* HoIrCu (Imma): r2SCAN (remark: 4f moments left out) magnetic moment 0.00 Bohr magnetons per atom
* Lu2ZrO5 (Cmcm): an estimate of Ce³⁺'s light (PBEsol ΔSCF and a learned potential's force constants, scaled to measurement) estimated Ce³⁺ 5d→4f emission energy 2.92 eV